Calculated properties

Compound	Symmetry	Case	Functional	Remark	Result	experiment
CsLaTi2O6	C2/m	-	HSE	-	calculated band gap 5.10 eV	-
monoclinic InB₃P₂Sb₂	C2, #5	-	DFT-LDA	doubtful: the gap is so narrow that the bands may be crossed or inverted	calculated band gap 0.14 eV	-
BaSi2	P4332	-1.2% biaxial strain in the (001) plane	GGA-PBEsol	-	volume 24.3 Å³/atom	unstrained BaSi2 (P-3m1): volume = 25.20 Å³/atom (diffraction)
rhombohedral Ba₂AgCu	R3m, #160	biaxially strained by -2% in the (11-20) plane	MACE-MPA-0 (machine-learned potential)	-	lowest optical phonon at the zone centre (negative if imaginary) 50.61 cm⁻¹	-